Calculated properties

Crystal; Space group; System; Theory; Remark; Volume [Å³ per atom]; experimental value
trigonal Ir2PbS6; No. 162; -; DFT (PBEsol); -; 20.1; -
CF4; Cmc21; -; r²SCAN+D3(BJ); -; 12.2; CF4 (C2/c): volume 13.32 Å³/atom (diffraction)
monoclinic Ga4NP2As; No. 8; under uniaxial strain of +1.5% in the [001] direction; DFT (PBEsol); -; 18.3; -
cubic In5BeO8; No. 216; -; MACE-MPA-0 (machine-learned potential); -; 13.0; -
Al4SiC4; P63mc; -2% uniaxial strain along [0001]; DFT (PBEsol); -; 11.1; unstrained Al4SiC4 (P63mc): volume 11.20 Å³/atom (298 K, diffraction)
orthorhombic AlTi5ZrP2; No. 38; -; DFT (r2SCAN); -; 16.3; -
trigonal K2CaSe2; No. 164; -; PET-OMat-S (machine-learned potential); -; 32.5; -
tetragonal hydrogen bromide; No. 107; -; r²SCAN+D3(BJ); doubtful; 23.6; HBr (Cmc21): volume 23.36 Å³/atom (diffraction)
tetragonal Pd2PtMg; No. 123; -; hybrid DFT (HSE06); -; 15.2; -
trigonal V2NiCoSb4; No. 149; -; DFT (r2SCAN); -; 19.5; -
demicheleite-(Br) (bismuth sulfobromide); -; +2.4% (010) biaxial strain; rev-vdW-DF2; -; 28.4; unstrained BiSBr (Pnma): volume 26.00 Å³/atom (diffraction)
orthorhombic AuAg5La4; No. 38; -; r²SCAN+SOC; -; 26.2; -
tetragonal SnPu3; No. 99; +1% (100) biaxial strain; MACE-MPA-0 (machine-learned potential); doubtful; 26.1; -
orthorhombic Sc4S3; No. 65; -3% (001) biaxial strain; PET-OMat-S (machine-learned potential); -; 18.6; -
C4H10N2O4; P212121; -1% biaxial strain in the (001) plane; r²SCAN+D3(BJ)-ATM; -; 7.7; unstrained C4H10N2O4 (P212121): volume 8.11 Å³/atom (diffraction)
monoclinic PtSn2S6; No. 12; pressurized to 6 GPa; HSE06+D3(BJ); -; 18.7; -
Sc4TaNbCo6; I4/mmm; -; DFT (PBEsol); -; 14.5; -
tetragonal Pt6SiSb; No. 123; -; TM; -; 15.4; -
orthorhombic Sn3S; No. 25; -; vdW-DF-cx; -; 26.9; -
cubic CuCo4Se8; No. 216; +0.5% (111) biaxial strain; DFT (r2SCAN); -; 18.6; -
hexagonal Mn3Ge; No. 194; pressurized to 8 GPa; DFT (PBEsol); -; 11.1; -
La4AsS7; P-4m2; -; DFT (PBEsol); -; 22.0; -
hexagonal LuNaTe2; No. 194; -; PET-OMAD-S (machine-learned potential); -; 30.5; -
tetragonal Cr2V5Zr; No. 139; -; SevenNet-l3i5 (machine-learned potential); -; 14.0; -